Computed values

PET-MAD-S 1.6 (machine-learned potential) predicts that ScNbO₄ [P4̄m2] has a volume of 10.5 A^3/atom.
PBE+U gives K₂VOF₅ [C2/c] a largest local magnetic moment (spin contribution) of 0.000 μB.
MEAM (force field) predicts that PtNi₂ [I4/mmm] (uniaxial strain ∥ [110]: +1.6%) (remark: doubtful: it relaxed to a cell whose proportions differ from the given one's by over 8%) has a total energy per atom referenced to zero strain of 0.788 meV/atom and a σ_uniaxial (tensile > 0) of 1.297 GPa.
GGA-PBEsol gives Ga₂AlPAs₂ [I4̄m2] a volume of 21.9 A^3/atom.
DFT-LDA gives RbAuSe [Cmcm] (under biaxial strain of +1.5% in the (001) plane) a theoretical lowest direct bandgap of 1.830 eV.
DFT-LDA predicts that HfSnS₄ [P3m1] (under biaxial strain of +2% in the (0001) plane) has a theoretical bandgap of 0.80 eV.
MACE-MPA-0 (machine-learned potential) predicts that ordered Sn₀.₅Si₀.₅O₂ [P2] has a lowest zone-centre optic mode frequency (negative when imaginary) of -84.13 cm-1.
DFT-LDA predicts that LaGe₃ [Pm3̄m] (remark: without LO-TO splitting) has an ω_max(Γ) of 190 cm-1.
GGA-PBEsol predicts that SbFeO₂F₂ [C2/c] (under biaxial strain of -1% in the (100) plane) has a magnetic moment of 0.00 μB/atom.
MACE-MPA-0 (machine-learned potential) gives NiAl₅ [Amm2] (remark: without LO-TO splitting) an ω_max(Γ) of 324 cm-1.
r²SCAN predicts that Ba4Y2ScSbSe10 [Cm] has a theoretical bandgap of 1.38 eV.
r²SCAN predicts that ordered Zr₀.₅Ti₀.₅N [C2/m] has a volume of 10.9 A^3/atom.
GGA-PBEsol gives tetragonal PbTiO3 [P4mm] (+2.4% biaxial strain in the (001) plane) a volume of 12.6 A^3/atom. Experimentally, unstrained PbTiO3 (P4mm) has a volume of 12.66 Å³/atom (90 K, diffraction).
PET-OMat-S (machine-learned potential) gives ordered Zn₀.₂₅Hg₀.₇₅Se₀.₁₂₅S₀.₁₂₅Te₀.₇₅ [R3m] an E_form of -0.23 eV per atom.
r²SCAN predicts that Mg₂CdZn₃O₆ [Cm] has a theoretical lowest direct bandgap of 1.619 eV.
GGA-PBEsol predicts that GaScO₃ [R3c] (in the unit cell of GaAlO₃) (remark: without LO-TO splitting) has an ω_max(Γ) of 813 cm-1.